First-principles data

With PET-OMat-S (machine-learned potential), we obtain for tetragonal CdPb$_{4}$S$_{5}$ [I4/m] a shear modulus (Hill average) of 23.17 GPa, a Young's modulus (Hill average) of 60.76 GPa, an elastic constant C11 of 96.44 GPa, an elastic constant C12 of 45.19 GPa, an elastic constant C13 of 20.46 GPa and an elastic constant C33 of 117.1 GPa.
With r2SCAN, we obtain for monoclinic Co$_{5}$FeNi$_{2}$Ru$_{2}$ [Cm] a calculated band gap of 0.00 eV.
Calculations on Te on the P site (Te$_{P}$) (site 2 of 6) in triclinic B$_{2}$Ga$_{2}$P$_{3}$Sb [P1] (1 in every 12 substituted) with r2SCAN yield a calculated widest gap near the Fermi level of 0.644 eV and a calculated gap between filled and empty levels of 0.000 eV.
Calculations on V5Co [Cmmm] with PBEsol yield a calculated band gap of 0.00 eV.
Calculations on Sn substituting for Si (site 3 of 3) in Ca4Au5Si3 [Cm] (1 in 9) with r2SCAN yield a lattice constant a of 10.59 Å, a lattice constant b of 4.481 Å, a lattice constant c of 10.63 Å, a mean distance from the doped site to its 4 nearest neighbours of 2.778 Å and a change in volume per atom of 1.695 %.
Calculations on Cu on the Cd site (Cu$_{Cd}$) in tetragonal BeCdGe$_{2}$P$_{4}$ [I-4] (1 in every 5 substituted) with r2SCAN yield a substitution energy of 0.42 eV.
With r2SCAN, we obtain for Pt on the Cd site (Pt$_{Cd}$) in stannite-type CdCu$_{2}$SnTe$_{4}$ (1 in every 4 substituted) a lattice constant a of 6.205 Å, a lattice constant c of 12.33 Å, a mean distance from the doped site to its 4 nearest neighbours of 2.611 Å and a change in volume per atom of -1.880 %.
Calculations on Pd on the Ni site (Pd$_{Ni}$) (site 1 of 2) in orthorhombic Ni$_{3}$V$_{2}$O$_{8}$ (nickel orthovanadate) [Cmce] (1 in every 6 substituted) with PBEsol yield a substitution energy of 1.88 eV.
With LDA, we obtain for a (100)-oriented surface of tetragonal AlCu$_{5}$Zn$_{2}$ [I4/mmm] (7.4 Å thick layer) (remark: doubtful) a density of states within about 0.2 eV of the Fermi level of 0.380 states/eV per atom.
Calculations on cubic CdLi$_{2}$Sb [Fm-3m] with r2SCAN (remark: doubtful) yield a mean Fermi velocity of 9.910 10⁵ m/s.
With r2SCAN+SOC, we obtain for a neutral Au vacancy (V$_{Au}$) (6-fold site) in monoclinic Au$_{8}$In$_{3}$La$_{3}$ [C2/m] (28-atom supercell, referenced to the pure elements) (remark: doubtful: it includes the strain energy of another functional's geometry) a formation energy of 1.12 eV.
Calculations on tetragonal AuPdSn [I4mm] with MACE-MPA-0 (machine-learned potential) yield a formation energy of -0.31 eV per atom.
Calculations on a neutral Ag vacancy (V$_{Ag}$) in tetragonal AgCaSi$_{2}$Zn [I-4m2] (calculated in a cell of 25 atoms) with r2SCAN yield a density of states within about 0.4 eV of the Fermi level of 0.222 states/eV per atom.
With LDA, we obtain for tetragonal AgCu$_{5}$Pd$_{2}$ [I4/mmm] a density of states within about 0.4 eV of the Fermi level of 0.348 states/eV per atom.
Calculations on a (110)-oriented surface of tetragonal Co$_{3}$CuPt$_{4}$ [P4/mmm] (9.5 Å thick layer) with r2SCAN yield a work function of 5.07 eV.
Calculations on a (0001)-oriented surface of hexagonal Co$_{3}$Pd [P6$_{3}$/mmc] (8.2 Å thick layer) with PBEsol+DMFT yield a largest lasting moment of a d shell in the paramagnet of 1.593 μB, a largest instantaneous moment of a d shell of 1.879 μB and a mass enhancement of the quasiparticles of 4.330.
Calculations on trigonal Au$_{2}$Cu$_{4}$PdSn$_{5}$ [P3m1] with vdW-DF3-opt2 yield a density of states within about 0.4 eV of the Fermi level of 0.414 states/eV per atom.
Calculations on NaOsO3 [Pnma] with TM (remark: doubtful: it includes the strain energy of another functional's geometry) yield a formation energy of -1.23 eV per atom.
Calculations on a (100)-oriented surface of monoclinic Co$_{4}$Ni$_{8}$Pt [C2/m] (7.8 Å thick layer) with PBEsol yield a density of states within about 0.2 eV of the Fermi level of 1.345 states/eV per atom, a spin polarisation near the Fermi level of -70.07 % and a largest spin moment on one atom of 1.971 μB.
With PBEsol, we obtain for a (10-10)-oriented surface of hexagonal Rh$_{3}$Sn [P6$_{3}$/mmc] (14.5 Å thick layer) a surface energy of 1.58 J/m².
Calculations on CaPb2SnTe2S2 [P2/m] with PBEsol yield a volume of 28.8 Å³ per atom.
In experiments on HgSe (F-43m), a = 6.08 Å. With r2SCAN, we obtain for tiemannite (mercury selenide) a lattice constant a of 6.192 Å.
With PBEsol, we obtain for Ni on the Cu site (Ni$_{Cu}$) (site 1 of 2) in monoclinic Cu$_{6}$In$_{6}$La [C2/m] (1 in every 12 substituted) a substitution energy of -0.16 eV.
With r2SCAN, we obtain for a neutral Al vacancy (site 2 of 3) in Ba2Ag3ZnAl4 [P-4m2] (40-atom cell) a mean outward shift of the defect site's first shell of neighbours of 0.096 Å and a largest shift of a host atom of 0.153 Å.